CsCl-type TlY (space group Pm-3m) / r²SCAN / density of states within about 0.2 eV of the Fermi energy 0.650 states/eV per atom / mean Fermi speed 4.320 10⁵ m/s
Ce2ScLuO6 (space group P3m1, #156) / SevenNet-l3i5 (machine-learned potential) / formation energy from the elements -3.35 eV/atom
orthorhombic tridymite (SiO2) (space group C2221, #20), (100) biaxial strain, ε = -0.8% / Vashishta (force field) / atomic volume 14.2 A^3/atom; vs expt.: unstrained SiO2 (C2221): volume = 15.08 Å³/atom (diffraction)
Hg4S2SeTe (space group P3m1, #156) / GGA-PBE / volumetric mass density 7.336 g/cm³ / mean NN distance 2.659 angstrom / lattice parameter along the a axis 4.406 angstrom / mean Hg-site bond distance (CN = 4) 2.705 angstrom
Ca4CI4 (space group I4/mmm) / GGA-PBE / formation energy from the elements -1.11 eV/atom
Ta6AlSiC4 (space group P-6m2) / GGA-PBE / calculated electronic band gap 0.00 eV
Rh3Ge (space group Pm-3m, #221) / WC / density of states within about 0.2 eV of the Fermi energy 1.254 states/eV per atom / mean Fermi speed 2.374 10⁵ m/s
WSSe, sheet, +1.6% biaxial strain in its plane / HSE06@PBE / calculated electronic band gap 1.93 eV
Cu3TeS3Cl (space group R3m), +4.5% shear strain between [1-100] and [11-20] / GGA-PBEsol / strain energy 3.235 meV atom⁻¹ / tangential stress 1.178 GPa
InGa5P3As3 (space group P3m1, #156) / r²SCAN / atomic volume 22.5 A^3/atom
α-SnO, (001) biaxial strain, ε = -0.8% / revPBE+D3(BJ) (remark: without LO-TO splitting) / highest optical phonon frequency at Γ 534 cm⁻¹
MgZn2O3 (space group Cm), +1.2% biaxial strain in the (100) plane / r²SCAN / distance from zinc to the furthest atom in its first coordination sphere 2.000 angstrom / lattice strain perpendicular to the (100) planes -1.346 %
Hf3Ge3N8 (space group R3) / PET-MAD-S 1.6 (machine-learned potential) / atomic volume 13.3 A^3/atom
Cd4SSe3 (space group Cm, #8) / PBE0@PBE / calculated electronic band gap 2.05 eV
AlB3Sb4 (space group C2/m, #12) / r2SCAN+D3(BJ) / formation energy from the elements 0.38 eV/atom
Dy3Mn2Sn9 (space group Immm, #71) / GGA-PBE / formation energy from the elements -0.18 eV/atom